When Al₂BiLaO₆ in P4/mmm is calculated with SevenNet-l3i5 (machine-learned potential), the volume is 11.0 Å³ per atom. When TaSi3C2Ge2 in P3m1 (at 6 GPa) is calculated with GFN1-xTB (tight binding), the volume is 14.3 Å³ per atom. We ran PBEsol on InAlAs2 in Pmn21 and found that its volume is 25.3 Å³ per atom. When GaCu₃Ni₃Ta in Pmmm (pressure: 8 GPa) is calculated with MACE-MPA-0 (machine-learned potential), the volume is 11.9 Å³ per atom. We ran MS2 on HgCd₅S₃Te₃ in P3m1 and found that its volume is 29.9 Å³ per atom. When Ga₂AlIn₃As₆ in P31m is calculated with PBE, the volume is 26.6 Å³ per atom. We ran r2SCAN on Ru7Ni3 in Amm2 (-0.8% biaxial strain in the (100) plane) and found that its volume is 12.6 Å³ per atom. We ran SevenNet-l3i5 (machine-learned potential) on Pb5S4Se in C2/m (+3% biaxial strain in the (001) plane) and found that its volume is 28.7 Å³ per atom. We ran r2SCAN+D3(BJ) on ordered Hf₀.₂₅Zr₀.₇₅O₂ in Pmmm and found that its volume is 12.7 Å³ per atom. When NbZrCaPbO₆ in F4̄3m is calculated with PBE, the volume is 13.9 Å³ per atom. When LaCuK₂Cl₆ in Fm3̄m (pressure: 2 GPa) is calculated with PET-MAD-S 1.6 (machine-learned potential), the volume is 27.4 Å³ per atom. We ran MACE-MPA-0 (machine-learned potential) on Sr2ScNbO6 in I4/m and found that its volume is 13.6 Å³ per atom. We ran PBEsol on MnFePtNi9 in Amm2 and found that its volume is 11.1 Å³ per atom. We ran MACE-MPA-0 (machine-learned potential) on ordered Hf₀.₂Zr₀.₄Ti₀.₄N in R3m and found that its volume is 11.1 Å³ per atom. When GaAlIn₃N₂Sb₃ in Cm is calculated with PBE, the volume is 23.9 Å³ per atom. When Bi2CuSn in C2/m (at 0.5 GPa) is calculated with TPSS, the volume is 25.3 Å³ per atom. When CaF₂ (calcium fluoride) in Fm3̄m (+1% isotropic strain within the (111) plane) is calculated with r2SCAN, the volume is 13.5 Å³ per atom. Experiment gives unstrained CaF2 (Fm-3m) a volume of 13.59 Å³/atom (diffraction). When Zr₃HfCN₃ in R3m ([11̄00] axis strained uniaxially by +1.5%) is calculated with PBEsol, the volume is 12.0 Å³ per atom. We ran SevenNet-0 (machine-learned potential) on VW₂Si₆ in Fmmm and found that its volume is 13.4 Å³ per atom. We ran PBE on MnSiO₄ in Cmmm (remark: not the ground state) and found that its volume is 8.8 Å³ per atom. When NbZrBa₂O₆ in P4/mmm ([001] axis strained uniaxially by -1.5%) is calculated with PBE, the volume is 14.4 Å³ per atom. When ordered Ge₀.₉₃₇₅Si₀.₀₆₂₅ in P3m1 (+1.2% isotropic strain within the (0001) plane) is calculated with Tersoff (force field), the volume is 22.9 Å³ per atom. We ran PBE+D3(BJ) on W3MoS2Se6 in P3m1 (-0.8% biaxial strain in the (0001) plane) and found that its volume is 18.9 Å³ per atom. When Hg2SSe in P3m1 is calculated with PBE, the volume is 28.9 Å³ per atom.